Calculated properties

HISS predicts that Rh5Ti (Cmmm, #65) (uniaxial strain ε = +1% along [001]) has a volume of 13.6 Å³/atom.

DFT-LDA gives Ti2Ru2CN (Pm, #6) a volume of 11.3 Å³/atom.

r2SCAN meta-GGA gives ordered Mg1.5Cd0.5Pd3Si (R3m, #160) a volume of 16.1 Å³/atom.

In the lab, Pt3Cr (Pm-3m) shows a volume of 14.52 Å³/atom (diffraction). HSEsol predicts that L12 Pt3Cr has a volume of 14.4 Å³/atom.